Computed values

| Compound | Space group | Case | Method | Result | experiment |
|---|---|---|---|---|---|
| tetragonal Zn2Ag2La | I4/mmm | - | r2SCAN | lattice parameter a 4.331 Å; c lattice constant 11.09 Å; mass density 7.745 g cm⁻³; nearest-neighbor distance averaged over all atoms 2.724 Å; minimum nearest-neighbour distance 2.510 Å | - |
| monoclinic Cu2ScO4 | C2/c | - | r2SCAN | lattice parameter a 7.676 Å; unit cell dimension b 9.354 Å; c lattice constant 5.429 Å | - |
| monoclinic Co2NbTe3 | P21/m | - | r²SCAN+rVV10 | lattice parameter a 7.565 Å; unit cell dimension b 3.749 Å; c lattice constant 10.28 Å | - |
| rhombohedral CuLi4Br5 | R3m | Se_Br (site 3 of 5), 1 out of 15 | r2SCAN | lattice parameter a 4.069 Å; c lattice constant 50.70 Å; average of the 4 shortest interatomic distances from the doping site 2.359 Å; relative variation of the volume per atom -0.530 % | - |
| cubic CoMn2Ge | F-43m | Mg_Ge, 1 out of 8 | r2SCAN | lattice parameter a 5.956 Å; average of the 8 shortest interatomic distances from the doping site 2.637 Å; relative variation of the volume per atom 0.448 % | - |
| monoclinic AlIn6P7 | C2 | Si_In (site 3 of 3), 1 out of 12 | r2SCAN | lattice parameter a 13.03 Å; unit cell dimension b 5.796 Å; c lattice constant 9.190 Å; average of the 4 shortest interatomic distances from the doping site 2.307 Å; relative variation of the volume per atom -1.454 % | - |
| Y2C | - | (11-20) film, about 7 Å thick | PBEsol | lattice parameter a 6.167 Å; unit cell dimension b 6.420 Å; nearest-neighbor distance averaged over all atoms 2.279 Å; thickness t measured between outermost atomic centres 5.301 Å | - |
| monoclinic La2O3 (lanthanum(III) oxide) | C2/m | ε_biaxial = -1%, strain plane (11-20) | PBEsol | lattice parameter a 6.695 Å; unit cell dimension b 3.945 Å; c lattice constant 5.976 Å | - |
| orthorhombic Ti2WNbO8 | Pmmm | - | r2SCAN | lattice parameter a 2.917 Å; unit cell dimension b 6.634 Å; c lattice constant 6.823 Å | - |
| tetragonal Zn6AuMn | P4/mmm | Ag_Zn (next to 4 Mn and 8 Zn), 8.33% Ag doping | PBEsol | lattice parameter a 3.953 Å; c lattice constant 7.249 Å; average of the 12 shortest interatomic distances from the doping site 2.709 Å; relative variation of the volume per atom 1.806 % | - |
| trigonal InSbSe3 | P3m1 | - | HSE06+D3 | lattice parameter a 3.988 Å; c lattice constant 9.661 Å; mass density 5.907 g cm⁻³; nearest-neighbor distance averaged over all atoms 2.746 Å; average spacing between adjacent layers 9.661 Å | InSbSe3 (α, orthorhombic): density = 6.07 g/cm³ |
| triclinic Sn3Cd2MgO6 | P1 | Ga_Cd (site 1 of 2), 1 out of 4 | r²SCAN+D3(BJ) | lattice parameter a 5.424 Å; unit cell dimension b 5.520 Å; c lattice constant 7.781 Å; average of the 4 shortest interatomic distances from the doping site 1.990 Å; relative variation of the volume per atom -2.401 % | - |
| tetragonal In2Se5 | I4/m | - | r2SCAN | lattice parameter a 7.470 Å; c lattice constant 7.045 Å; mass density 5.276 g cm⁻³; nearest-neighbor distance averaged over all atoms 2.635 Å; minimum nearest-neighbour distance 2.629 Å | - |
| monoclinic In2Sc5N7 | C2/m | Mg_Sc (site 1 of 3), 1 out of 10 | r2SCAN | lattice parameter a 10.62 Å; unit cell dimension b 3.222 Å; c lattice constant 9.673 Å; average of the 6 shortest interatomic distances from the doping site 2.276 Å; relative variation of the volume per atom -0.499 % | - |
| CdI2-type nickel(IV) oxide | - | Co_Ni, 1 out of 9 | r²SCAN+D3(BJ) | lattice parameter a 2.776 Å; c lattice constant 4.382 Å; average of the 6 shortest interatomic distances from the doping site 1.857 Å; relative variation of the volume per atom -0.037 % | - |
| FeCr2Te4 | C2/m | Sb substituting for Te (5-fold site), 1 in 16 | PBEsol | lattice parameter a 12.83 Å; unit cell dimension b 3.924 Å; c lattice constant 6.690 Å; average of the 5 shortest interatomic distances from the doping site 2.691 Å; relative variation of the volume per atom -0.521 % | - |
| trigonal Ni5Pd7Co2 | P3m1 | Au_Ni (site 5 of 5), 20% Au doping | r2SCAN | lattice parameter a 2.707 Å; c lattice constant 30.06 Å; average of the 12 shortest interatomic distances from the doping site 2.772 Å; relative variation of the volume per atom 4.139 % | - |
| monoclinic SnRuCe | C2/m | - | r2SCAN | lattice parameter a 11.83 Å; unit cell dimension b 4.827 Å; c lattice constant 5.002 Å; mass density 8.707 g cm⁻³; nearest-neighbor distance averaged over all atoms 2.412 Å; ∠(a, c) of the conventional cell 106.0 degrees | a = 11.565, b = 4.759, c = 10.222 Å (monoclinic CeCoAl-type superstructure, doubled along c, single crystal, 325 K, single-crystal x-ray diffraction, on the paper's own axes) |
| tetragonal Al2S3 (aluminium sulphide) | I41md | Te_S (3-fold site), 1 out of 24 | r2SCAN | lattice parameter a 6.786 Å; c lattice constant 10.69 Å; average of the 3 shortest interatomic distances from the doping site 2.612 Å; relative variation of the volume per atom 2.300 % | - |
| monoclinic Cd2Mg2S3Se | Cm | - | r2SCAN | lattice parameter a 15.20 Å; unit cell dimension b 4.138 Å; c lattice constant 7.160 Å | - |
| rhombohedral InZnIrBa | R3m | Cd_Zn, 1 out of 8 | r2SCAN | lattice parameter a 4.491 Å; c lattice constant 18.15 Å; average of the 6 shortest interatomic distances from the doping site 2.827 Å; relative variation of the volume per atom 0.998 % | - |
| HgZn3SSe3 | P1 | P substituting for Se (next to 4 Zn), 1 in 12 | r2SCAN | lattice parameter a 3.991 Å; unit cell dimension b 6.994 Å; c lattice constant 7.031 Å; average of the 4 shortest interatomic distances from the doping site 2.309 Å; relative variation of the volume per atom -0.974 % | - |
| orthorhombic MoWZr2S8 | Pmm2 | Se_S (next to 2 Mo and 1 Zr), 1 out of 16 | r²SCAN+D3(BJ) | lattice parameter a 3.340 Å; unit cell dimension b 12.29 Å; c lattice constant 5.909 Å; average of the 3 shortest interatomic distances from the doping site 2.616 Å; relative variation of the volume per atom 0.996 % | - |
| orthorhombic MgBa2As2 | Ibam | Se_As, 1 out of 12 | r2SCAN | lattice parameter a 7.164 Å; unit cell dimension b 13.46 Å; c lattice constant 6.643 Å; average of the 2 shortest interatomic distances from the doping site 2.749 Å; relative variation of the volume per atom -0.385 % | - |
| SrPt5 | P6/mmm | Ni substituting for Pt (6-fold site), 1 in 30 | r2SCAN | lattice parameter a 5.440 Å; c lattice constant 4.343 Å; average of the 6 shortest interatomic distances from the doping site 2.617 Å; relative variation of the volume per atom -0.706 % | - |
| Zr2WVC4 | - | (11-20) film, about 8 Å thick | PBEsol | lattice parameter a 5.480 Å; unit cell dimension b 10.33 Å; nearest-neighbor distance averaged over all atoms 2.083 Å; thickness t measured between outermost atomic centres 6.488 Å | - |
| trigonal AlSiP | P3m1 | - | r2SCAN | lattice parameter a 3.863 Å; c lattice constant 9.533 Å | - |
| monoclinic Al2GaIn3Sb6 | P2 | Tl_Al, 1 out of 4 | r2SCAN | lattice parameter a 6.396 Å; unit cell dimension b 6.414 Å; c lattice constant 10.09 Å; average of the 4 shortest interatomic distances from the doping site 2.868 Å; relative variation of the volume per atom 1.973 % | - |
| rhombohedral Bi2S2Te | R3m | - | HSE06+D3 | lattice parameter a 4.118 Å; c lattice constant 29.37 Å; mass density 7.042 g cm⁻³; nearest-neighbor distance averaged over all atoms 2.884 Å; average spacing between adjacent layers 9.791 Å | - |
| cubic ZnPdRhY | F-43m | - | r2SCAN | lattice parameter a 6.475 Å; mass density 8.898 g cm⁻³; nearest-neighbor distance averaged over all atoms 2.804 Å; minimum nearest-neighbour distance 2.804 Å | - |
| CsNaPbF6 | P312 | - | r2SCAN | lattice parameter a 5.921 Å; c lattice constant 6.329 Å | - |
| rhombohedral AlPtLa2 | R3m | Sn_Al, 1 out of 8 | r2SCAN | lattice parameter a 4.593 Å; c lattice constant 16.94 Å; average of the 3 shortest interatomic distances from the doping site 2.811 Å; relative variation of the volume per atom 1.210 % | - |